Computed values

Crystal & Space group & Method & Compression modulus [GPa] & observed \\
\hline
Hf3ZrAg2 & No. 99 & r²SCAN & 117 & - \\
La2MgIn2 & No. 12 & r²SCAN & 48 & - \\
Fe2CoAl4 & I4/mmm & r²SCAN & 113 & - \\
Hf2N & No. 58 & r²SCAN & 200 & - \\
GdPt3 & No. 221 & r²SCAN & 182 & - \\
Ti2GaN & No. 160 & r²SCAN & 170 & Ti2GaN (P63/mmc): bulk modulus = 189 GPa (powder, synchrotron XRD in a diamond anvil cell to 50 GPa) \\
BaTa2N4 & No. 9 & r²SCAN & 37 & - \\
Ho2Au & No. 62 & r²SCAN & 70 & - \\
Zr5C4N & No. 166 & r²SCAN & 235 & - \\
Ca5Pd6Sn6 & No. 229 & r²SCAN & 68 & - \\
ErZnGa & P63mc & r²SCAN & 85 & - \\
spinel CuNi2S4 & - & r²SCAN & 110 & - \\
Mg2HgZn2Se5 & No. 119 & r2SCAN+rVV10 & 57 & - \\
La2Pd3AuGe4 & P-4m2 & r²SCAN & 114 & - \\
Ta2PdS5 & C2/m & r²SCAN & 64 & - \\
TaCo3B2 & No. 74 & r²SCAN & 288 & - \\
Ta3WMo2 & No. 123 & r²SCAN & 246 & - \\
NaSr3NbO6 & No. 167 & r²SCAN & 101 & - \\
Co2CuGa3 & P4/mmm & r²SCAN & 161 & - \\
EuCuSb & P63/mmc & r²SCAN & 56 & - \\
VWAs4 & No. 8 & r²SCAN & 139 & - \\
HoAuIn & No. 189 & r²SCAN & 96 & - \\
La3AgO6 & No. 10 & r²SCAN & 120 & - \\
CaY2Pd3Al3 & No. 38 & r²SCAN & 89 & - \\